{"formula": "hexagonal HfZr5N6", "sg": "P-62m, No. 189", "case": "on the lattice of HfZr5O6", "xc": "GGA-PBEsol", "elastic constant C33 [GPa]": 473.5, "elastic constant C44 [GPa]": 128.5, "Poisson's ratio (Hill average)": 0.337, "longitudinal speed of sound in a polycrystal [km/s]": 6.667, "transverse speed of sound in a polycrystal [km/s]": 3.309, "elastic Debye temperature [K]": 475.8}
{"formula": "tetragonal HfOs4Zn2Ge", "sg": "P4/mmm, No. 123", "xc": "HSE", "elastic constant C33 [GPa]": 351.5, "elastic constant C44 [GPa]": 146.4, "Poisson's ratio (Hill average)": 0.304, "longitudinal speed of sound in a polycrystal [km/s]": 4.896, "transverse speed of sound in a polycrystal [km/s]": 2.598, "elastic Debye temperature [K]": 354.5}
{"formula": "rhombohedral WB2", "sg": "R-3m, No. 166", "xc": "GGA-PBEsol", "elastic constant C33 [GPa]": 941.7, "elastic constant C44 [GPa]": 299.8, "Poisson's ratio (Hill average)": 0.188, "longitudinal speed of sound in a polycrystal [km/s]": 7.427, "transverse speed of sound in a polycrystal [km/s]": 4.603, "elastic Debye temperature [K]": 714.9}
{"formula": "hexagonal YPd2Al", "sg": "P63/mmc, No. 194", "xc": "GGA-PBEsol", "elastic constant C33 [GPa]": 162.1, "elastic constant C44 [GPa]": 40.25, "Poisson's ratio (Hill average)": 0.340, "longitudinal speed of sound in a polycrystal [km/s]": 4.798, "transverse speed of sound in a polycrystal [km/s]": 2.363, "elastic Debye temperature [K]": 300.0}
{"formula": "Na2PdCl6", "sg": "R-3", "xc": "r2SCAN+D3(BJ)", "elastic constant C33 [GPa]": 25.48, "elastic constant C44 [GPa]": 11.04, "Poisson's ratio (Hill average)": 0.282}
{"formula": "rhombohedral Ba2AuO2Br", "sg": "R-3m, No. 166", "xc": "GGA-PBEsol", "elastic constant C33 [GPa]": 63.82, "elastic constant C44 [GPa]": 11.54, "Poisson's ratio (Hill average)": 0.363, "longitudinal speed of sound in a polycrystal [km/s]": 3.229, "transverse speed of sound in a polycrystal [km/s]": 1.499, "elastic Debye temperature [K]": 168.3}
{"formula": "tetragonal Ru4Ni5", "sg": "I4/mmm, No. 139", "xc": "GGA-PBEsol", "elastic constant C33 [GPa]": 423.1, "elastic constant C44 [GPa]": 165.9, "Poisson's ratio (Hill average)": 0.295, "longitudinal speed of sound in a polycrystal [km/s]": 6.383, "transverse speed of sound in a polycrystal [km/s]": 3.443, "elastic Debye temperature [K]": 502.5}
{"formula": "trigonal Rh2Al2Si", "sg": "P-3m1, No. 164", "xc": "HSE", "elastic constant C33 [GPa]": 301.4, "elastic constant C44 [GPa]": 93.89, "Poisson's ratio (Hill average)": 0.314, "longitudinal speed of sound in a polycrystal [km/s]": 6.660, "transverse speed of sound in a polycrystal [km/s]": 3.466, "elastic Debye temperature [K]": 472.0}
{"formula": "tetragonal HfZrAg", "sg": "P4/nmm, No. 129", "xc": "N12", "elastic constant C33 [GPa]": 139.7, "elastic constant C44 [GPa]": 67.42, "Poisson's ratio (Hill average)": 0.321, "longitudinal speed of sound in a polycrystal [km/s]": 4.119, "transverse speed of sound in a polycrystal [km/s]": 2.115, "elastic Debye temperature [K]": 257.8}
{"formula": "tetragonal SrCuZnGe2", "sg": "I-4m2, No. 119", "xc": "r²SCAN", "elastic constant C33 [GPa]": 136.2, "elastic constant C44 [GPa]": 52.93, "Poisson's ratio (Hill average)": 0.226, "longitudinal speed of sound in a polycrystal [km/s]": 4.685, "transverse speed of sound in a polycrystal [km/s]": 2.788, "elastic Debye temperature [K]": 343.4}
{"formula": "SrNiSeO6", "sg": "P312", "case": "on the lattice of SrNiTeO6", "xc": "GGA-PBEsol", "elastic constant C33 [GPa]": 110.6, "elastic constant C44 [GPa]": 36.22, "Poisson's ratio (Hill average)": 0.244, "longitudinal speed of sound in a polycrystal [km/s]": 5.703, "transverse speed of sound in a polycrystal [km/s]": 3.321, "elastic Debye temperature [K]": 464.2}
{"formula": "TiWIr6", "sg": "P-6m2", "xc": "r²SCAN", "elastic constant C33 [GPa]": 704.4, "elastic constant C44 [GPa]": 175.2, "Poisson's ratio (Hill average)": 0.253, "longitudinal speed of sound in a polycrystal [km/s]": 5.596, "transverse speed of sound in a polycrystal [km/s]": 3.219, "elastic Debye temperature [K]": 438.0}
{"formula": "RbCoO2", "sg": "P63/mmc", "xc": "AM05", "elastic constant C33 [GPa]": 258.1, "elastic constant C44 [GPa]": 65.84, "Poisson's ratio (Hill average)": 0.256, "longitudinal speed of sound in a polycrystal [km/s]": 6.290, "transverse speed of sound in a polycrystal [km/s]": 3.604, "elastic Debye temperature [K]": 523.8}
{"formula": "tetragonal Ba2AlO4", "sg": "I4/mmm, No. 139", "xc": "r²SCAN", "elastic constant C33 [GPa]": 154.7, "elastic constant C44 [GPa]": 37.04, "Poisson's ratio (Hill average)": 0.308, "longitudinal speed of sound in a polycrystal [km/s]": 5.094, "transverse speed of sound in a polycrystal [km/s]": 2.683, "elastic Debye temperature [K]": 365.1}
{"formula": "LiAcFeH6", "sg": "P3m1", "xc": "GGA-PBEsol", "elastic constant C33 [GPa]": 109.6, "elastic constant C44 [GPa]": 16.73, "Poisson's ratio (Hill average)": 0.323, "longitudinal speed of sound in a polycrystal [km/s]": 4.229, "transverse speed of sound in a polycrystal [km/s]": 2.162, "elastic Debye temperature [K]": 339.5}
{"formula": "rhombohedral CaInBr3", "sg": "R3m, No. 160", "case": "on the lattice of CaInCl3", "xc": "HSE", "elastic constant C33 [GPa]": 38.26, "elastic constant C44 [GPa]": 19.92, "Poisson's ratio (Hill average)": 0.363, "longitudinal speed of sound in a polycrystal [km/s]": 3.425, "transverse speed of sound in a polycrystal [km/s]": 1.587, "elastic Debye temperature [K]": 167.2}
{"formula": "Ta2Co5NiAl4", "sg": "I4/mmm", "xc": "r²SCAN", "elastic constant C33 [GPa]": 339.3, "elastic constant C44 [GPa]": 141.3, "Poisson's ratio (Hill average)": 0.266, "longitudinal speed of sound in a polycrystal [km/s]": 6.240, "transverse speed of sound in a polycrystal [km/s]": 3.522, "elastic Debye temperature [K]": 507.0}
{"formula": "hexagonal RbBeP", "sg": "P63/mmc, No. 194", "xc": "r²SCAN", "elastic constant C33 [GPa]": 89.17, "elastic constant C44 [GPa]": 21.97, "Poisson's ratio (Hill average)": 0.196, "longitudinal speed of sound in a polycrystal [km/s]": 5.517, "transverse speed of sound in a polycrystal [km/s]": 3.393, "elastic Debye temperature [K]": 395.1}
{"formula": "tetragonal CO2", "sg": "P42/mnm, No. 136", "xc": "PBEsol+D3(BJ)", "elastic constant C33 [GPa]": 9.02, "elastic constant C44 [GPa]": 5.76, "Poisson's ratio (Hill average)": 0.258, "observed": "CO2 (Pa-3): Poisson's ratio = 0.26 (80 K)"}
{"formula": "tetragonal Hf2Ti2IrCu", "sg": "P4/mmm, No. 123", "xc": "GGA-PBEsol", "elastic constant C33 [GPa]": 209.9, "elastic constant C44 [GPa]": 90.55, "Poisson's ratio (Hill average)": 0.300, "longitudinal speed of sound in a polycrystal [km/s]": 4.630, "transverse speed of sound in a polycrystal [km/s]": 2.473, "elastic Debye temperature [K]": 322.9}
{"formula": "hexagonal Ba5Zn6", "sg": "P-6m2, No. 187", "xc": "HSE", "elastic constant C33 [GPa]": 38.33, "elastic constant C44 [GPa]": 11.39, "Poisson's ratio (Hill average)": 0.297, "longitudinal speed of sound in a polycrystal [km/s]": 2.625, "transverse speed of sound in a polycrystal [km/s]": 1.411, "elastic Debye temperature [K]": 147.3}
{"formula": "tetragonal VNi6Si", "sg": "P4/mmm, No. 123", "xc": "GGA-PBEsol", "elastic constant C33 [GPa]": 333.3, "elastic constant C44 [GPa]": 144.8, "Poisson's ratio (Hill average)": 0.298, "longitudinal speed of sound in a polycrystal [km/s]": 6.769, "transverse speed of sound in a polycrystal [km/s]": 3.633, "elastic Debye temperature [K]": 550.3}
{"formula": "rhombohedral Y4PdCu2Zn", "sg": "R-3m, No. 166", "xc": "HSE", "elastic constant C33 [GPa]": 123.1, "elastic constant C44 [GPa]": 36.07, "Poisson's ratio (Hill average)": 0.284, "longitudinal speed of sound in a polycrystal [km/s]": 4.381, "transverse speed of sound in a polycrystal [km/s]": 2.407, "elastic Debye temperature [K]": 285.8}
{"formula": "Hf8Ru3Pt", "sg": "P4/mmm", "xc": "r²SCAN", "elastic constant C33 [GPa]": 217.2, "elastic constant C44 [GPa]": 78.72, "Poisson's ratio (Hill average)": 0.294, "longitudinal speed of sound in a polycrystal [km/s]": 4.246, "transverse speed of sound in a polycrystal [km/s]": 2.295, "elastic Debye temperature [K]": 287.6}